Computed values

Task: estimate the HSE result for MgLaCsTe3 (Cmcm).
Answer: theoretical lowest direct bandgap 2.70 eV

Task: estimate the r²SCAN result for LuAlSeS2 (R3m).
Answer: density 4.70 g/cm³, signed distance to the hull of all other phases (positive above) 27 meV atom⁻¹ and energy of cohesion 4.95 eV atom⁻¹

Q: What does r2SCAN+rVV10 give for SnKRbCsBS5 (P-1)?
A: The average surface energy γ_avg of the Wulff particle is 0.24 J/m2, the surface area fraction of the dominant form on the equilibrium crystal shape is 33 %, the flatness of the Wulff construction is 1.34, the elongation of the equilibrium crystal shape is 1.06, the Wadell sphericity of the Wulff polyhedron is 0.88 and the formation energy at a particle size of 5 nm is -1.016 eV atom⁻¹.

Task: estimate the HSE result for Ni2Cu3Zn4Sn (R3m).
Answer: theoretical bandgap 0.00 eV

Task: estimate the r2SCAN, against HSE06's band edges result for a sulfur vacancy in Al6Be4O12S (I-43m).
Answer: EC − ED 0.66 eV and deepest defect energy level (above the VBM or below the CBM, whichever is closer) 1.17 eV

Q: What does r2SCAN+rVV10 give for the (0001) surface of NaBeP (P63/mmc)?
A: The surface energy per unit area is 0.78 J/m2.

Task: estimate the r²SCAN result for V3Ni10Ga (C2/m).
Answer: bulk modulus B0 222 GPa

Task: estimate the r²SCAN result for VBiCa2O6 (Cmc2_1).
Answer: formation energy -2.71 eV atom⁻¹

Q: What does r²SCAN give for NaW4Si8N16 (P-6m2)?
A: The density is 6.09 g/cm³, the signed distance to the hull of all other phases (positive above) is 49 meV atom⁻¹, the energy of cohesion is 6.10 eV atom⁻¹ and the D(EF) is 0.16 per eV per atom.

Q: What does r²SCAN give for the GaRh2Mg (103) surface (P4/mmm)?
A: The surface energy per unit area is 1.97 J/m2.

In the lab, PtNi (disordered, Fm-3m) shows a saturation moment per atom of 0.25 μB (disordered, vibrating sample magnetometer).
Task: estimate the r²SCAN result for PtNi (R-3m).
Answer: net magnetization 0.57 μ_B/atom

Q: What does r²SCAN give for YPd2 (Fd-3m) (elements: metals)?
A: The E_form of the lowest-energy stoichiometric antisite pair is 0.66 eV.

Q: What does r²SCAN give for Ni3U3As4 (I-43d) (face: (1 0 0))?
A: The average surface energy γ_avg of the Wulff particle is 1.43 J/m2, the flatness of the Wulff construction is 1, the elongation of the equilibrium crystal shape is 1, the Wadell sphericity of the Wulff polyhedron is 0.99, the formation energy at a particle size of 5 nm is -0.643 eV atom⁻¹ and the relative area of the {100} form in the equilibrium morphology is 2 %.

Q: What does G0W0 with spin-orbit coupling give for Be27TeS26 (F-43m)?
A: The theoretical bandgap is 4.28 eV.

Q: What does an estimate of Ce³⁺'s light (PBEsol ΔSCF and a learned potential's force constants) give for NaYZn(SO4)3 (R3c)?
A: The predicted Stokes shift ΔS of the Ce³⁺ activator is 0.24 eV and the estimated FWHM of each of the two Ce³⁺ emission bands at 300 K is 199 meV.

Q: What does r²SCAN give for FeMn2Nb2Si (Cmcm)?
A: The G is 115 GPa and the modulus of elasticity is 281 GPa.

Experiment gives AgSbSe2 (Fm-3m) a formation enthalpy of -91 kJ/mol (298 K, EMF).
Q: What does r2SCAN+rVV10 give for AgSbSe2 (P4/mmm)?
A: The formation energy is -0.16 eV atom⁻¹.

Task: estimate the r2SCAN+rVV10 with independent particles and HSE06's gap, at long wavelengths result for MnAg2Na4Cl8 (I4/mmm) (gap: HSE06, wavelength: 589, thickness: 500).
Answer: zero-frequency IPA refractive index n(0) 1.75 and static birefringence Δn (IPA) 0.004

Task: estimate the r2SCAN+U result for InNi7Ag23KF48 (P1).
Answer: G 15 GPa and modulus of elasticity 42 GPa

Task: estimate the r²SCAN result for BiRh (P4/nmm).
Answer: formation energy -0.10 eV atom⁻¹

Q: What does r²SCAN give for the (101) surface of TlInTaWO6 (Imma)?
A: The surface energy per unit area is 0.74 J/m2.

Q: What does G0W0 from r2SCAN give for InZn2LiSeS3 (P2/m)?
A: The theoretical fundamental band gap from G₀W₀ is 3.00 eV.

Task: estimate the r²SCAN result for AlGa7Ca4O16 (Pmn2_1).
Answer: formation energy -2.56 eV atom⁻¹

Task: estimate the r²SCAN result for Sc2TeSe (R3m).
Answer: G 47 GPa and modulus of elasticity 117 GPa